Calculated properties

NbWC2 [No. 25], +3% [100] uniaxial strain / BEEF-vdW / density of states within about 0.4 eV of the Fermi level: 0.547 states/eV per atom
AgBi2F8 [No. 12], at 15 GPa / DFT (PBEsol) / density of states within about 0.4 eV of the Fermi level: 0.551 states/eV per atom
FeCo4Pt6Rh [No. 25] / HSE06 hybrid DFT / density of states within about 0.4 eV of the Fermi level: 0.399 states/eV per atom / spin polarisation near the Fermi level: -34.24 % / largest spin moment on one atom: 3.669 μB
Ca2PtRhSi2 [No. 11], ε_biax = -1.5% in the (001) plane / r2SCAN-L / density of states within about 0.4 eV of the Fermi level: 0.567 states/eV per atom
CuCoBr2I2 [P1] / DFT (PBEsol) / density of states within about 0.4 eV of the Fermi level: 0.752 states/eV per atom / shear modulus (Hill average): 6.88 GPa / Young's modulus (Hill average): 16.88 GPa / highest zone-centre vibration of the computed cell: 260.9 cm⁻¹ / largest spin moment on one atom: 2.300 μB / Poisson's ratio (Hill average): 0.227
Mg6RhPt5 [Cmmm], -1.5% uniaxial strain along [010] / DFT (PBEsol) / density of states within about 0.4 eV of the Fermi level: 0.273 states/eV per atom / energy relative to the unstrained cell: 0.726 meV/atom / uniaxial stress, positive in tension: -0.970 GPa
Sc3UCo6Ge2 [No. 156] / HISS / density of states within about 0.4 eV of the Fermi level: 0.482 states/eV per atom
NbMo3SSe7 [No. 156] / rVV10 / density of states within about 0.4 eV of the Fermi level: 0.254 states/eV per atom
Hf6MoCo5 [No. 71] / DFT (PBEsol) / density of states within about 0.4 eV of the Fermi level: 0.779 states/eV per atom / spin polarisation near the Fermi level: 0.58 % / largest spin moment on one atom: 0.509 μB
Zr2Ti2Fe2As3 [No. 46] / DFT (PBEsol) / density of states within about 0.4 eV of the Fermi level: 0.662 states/eV per atom / energy relative to the Amm2 order: 50.19 meV/atom
Au6Sn2Bi3Sb [No. 38], -1.6% [001] uniaxial strain / HSE12 / density of states within about 0.4 eV of the Fermi level: 0.371 states/eV per atom
In3NAs2 [No. 156] / LAK / density of states within about 0.4 eV of the Fermi level: 0.095 states/eV per atom
Hf2TaCo9 [No. 166], ε_biax = +0.75% in the (0001) plane / rMS-RPBEl / density of states within about 0.4 eV of the Fermi level: 1.347 states/eV per atom
Mo2Re2S3Te5 [No. 156], at 1.5 GPa / HSE06 hybrid DFT / density of states within about 0.4 eV of the Fermi level: 0.231 states/eV per atom / spin polarisation near the Fermi level: 43.32 % / largest spin moment on one atom: 0.779 μB
manganese phosphide [No. 62] / DFT-LDA / density of states within about 0.4 eV of the Fermi level: 0.879 states/eV per atom / spin polarisation near the Fermi level: -6.79 % / largest spin moment on one atom: 1.024 μB; vs experiment: ordered moment = 1.29 μB (for Mn)
Mn4Pd8MgGaBi2 [No. 12] / HSE06 hybrid DFT / density of states within about 0.4 eV of the Fermi level: 0.275 states/eV per atom / spin polarisation near the Fermi level: -7.27 % / largest spin moment on one atom: 4.506 μB
Fe2Co7Pt3 [No. 8], ε_biax = -2% in the (001) plane / r2SCAN meta-GGA / density of states within about 0.4 eV of the Fermi level: 0.805 states/eV per atom / spin polarisation near the Fermi level: -65.69 % / largest spin moment on one atom: 2.980 μB
Sr3NiSb2O9 [No. 164] / optB88-vdW / density of states within about 0.4 eV of the Fermi level: 0.257 states/eV per atom / spin polarisation near the Fermi level: -60.65 % / largest spin moment on one atom: 1.553 μB
PdPt6Au2In3 [No. 156] / r2SCAN meta-GGA / density of states within about 0.4 eV of the Fermi level: 0.385 states/eV per atom
NbGeC2 [No. 156] / r2SCAN meta-GGA / density of states within about 0.4 eV of the Fermi level: 0.305 states/eV per atom
Sn2Sb2O7 [No. 12] / DFT (PBEsol) / density of states within about 0.4 eV of the Fermi level: 0.201 states/eV per atom
ScNi2Si3 [I4/mmm] / MS1 / density of states within about 0.4 eV of the Fermi level: 0.448 states/eV per atom
Sc6GeTe4S [C2/m] / DFT (PBEsol) / density of states within about 0.4 eV of the Fermi level: 0.540 states/eV per atom
Mo4SiGe [No. 26] / BEEF-vdW / density of states within about 0.4 eV of the Fermi level: 0.840 states/eV per atom
Sc8Mn3SnN2 [No. 38], using the Sc8SnGe3N2 cell parameters / r2SCAN meta-GGA / density of states within about 0.4 eV of the Fermi level: 0.811 states/eV per atom / spin polarisation near the Fermi level: -14.31 % / largest spin moment on one atom: 4.065 μB
MnPd11 [No. 71], spins antiparallel between neighbouring (001) planes / DFT (PBEsol) / density of states within about 0.4 eV of the Fermi level: 1.431 states/eV per atom / largest spin moment on one atom: 3.860 μB
NbRu5RhAl5 [I-4m2] / r2SCAN+rVV10 / density of states within about 0.4 eV of the Fermi level: 0.475 states/eV per atom
Ti3Co5Al4 [No. 25], ε_biax = +3% in the (010) plane / TASK (remark: doubtful) / density of states within about 0.4 eV of the Fermi level: 0.507 states/eV per atom / spin polarisation near the Fermi level: -8.92 % / largest spin moment on one atom: 1.258 μB
TaNbN2 [No. 6], Pm configuration, 42% heteroatomic pairs / DFT (PBEsol) / density of states within about 0.4 eV of the Fermi level: 0.132 states/eV per atom / energy relative to the Pmm2 order with 25% unlike pairs: 0.592 meV/atom
LuMn6Se8 [Fm-3m], +2% uniaxial strain along [111] / HSE06 hybrid DFT (remark: not the ground state) / density of states within about 0.4 eV of the Fermi level: 0.133 states/eV per atom / spin polarisation near the Fermi level: 88.19 % / largest spin moment on one atom: 4.463 μB
LaY3Ag4O4 [I4mm], -2% biaxial strain in the (100) plane / optPBE-vdW / density of states within about 0.4 eV of the Fermi level: 0.208 states/eV per atom
AlB2-type chromium diboride [No. 191], -0.5% [0001] uniaxial strain / DFT-LDA / density of states within about 0.4 eV of the Fermi level: 0.654 states/eV per atom / largest spin moment on one atom: 1.377 μB; vs experiment: unstrained CrB2 (hexagonal C32 (AlB2-type), P6/mmm): ordered moment = 0.5 μB (single crystal, for Cr, neutron scattering)